CrSi2 in P4/mmm / PBEsol (remark: not the ground state; without LO-TO splitting) / top optical phonon: 461 cm⁻¹ [expt.: CrSi2 (P6222): highest zone-centre phonon 456 cm⁻¹ (the highest Raman-active mode, at 295 K, by Raman spectroscopy, on a single crystal)]
ordered Sn$_{0.375}$Ge$_{0.625}$ in No. 215 / PET-OMat-S (machine-learned potential) (remark: without LO-TO splitting) / top optical phonon: 236 cm⁻¹
AgZn$_2$GaTe$_4$ in No. 121 / SevenNet-0 (machine-learned potential) (remark: without LO-TO splitting) / top optical phonon: 182 cm⁻¹
LuCuO3 in Pm-3m / SevenNet-0 (machine-learned potential) (remark: without LO-TO splitting) / top optical phonon: 784 cm⁻¹
KCuH$_3$ in No. 139 / PBEsol (remark: without LO-TO splitting) / top optical phonon: 1554 cm⁻¹
PbHg$_2$SnS$_4$ in No. 47 / PET-MAD-S 1.6 (machine-learned potential) (remark: without LO-TO splitting) / top optical phonon: 232 cm⁻¹
Sc$_4$RhPt$_2$Pd in No. 166 / MACE-MPA-0 (machine-learned potential) (remark: without LO-TO splitting) / top optical phonon: 221 cm⁻¹
Ti2FeIr2PdAl2 in P-4m2 / PBEsol (remark: without LO-TO splitting) / top optical phonon: 357 cm⁻¹
Y$_2$V$_2$CSi$_2$ in No. 12 / PET-OMat-S (machine-learned potential) (remark: without LO-TO splitting) / top optical phonon: 641 cm⁻¹
MgPd$_4$Au$_4$ in No. 139 / PET-OMat-S (machine-learned potential) (remark: without LO-TO splitting) / top optical phonon: 223 cm⁻¹
C$_{18}$H$_{10}$Cl$_2$N$_2$O$_4$ in No. 14, 4 GPa / rVV10 (remark: without LO-TO splitting) / top optical phonon: 3209 cm⁻¹
Nb2MoIrO8 in Imm2 / PET-OMat-S (machine-learned potential) (remark: without LO-TO splitting) / top optical phonon: 777 cm⁻¹
SrAg$_4$Sn in No. 216 / PET-OMAD-S (machine-learned potential) (remark: without LO-TO splitting) / top optical phonon: 209 cm⁻¹
Pd4NiCuSn2 in Pmmm, +1.5% shear strain between [010] and [001] / r²SCAN (remark: without LO-TO splitting) / top optical phonon: 217 cm⁻¹
Ti4InAs3 in P63/mmc / MACE-MPA-0 (machine-learned potential) (remark: without LO-TO splitting) / top optical phonon: 256 cm⁻¹
YInAl$_2$O$_6$ in No. 8 / SevenNet-0 (machine-learned potential) (remark: without LO-TO splitting) / top optical phonon: 793 cm⁻¹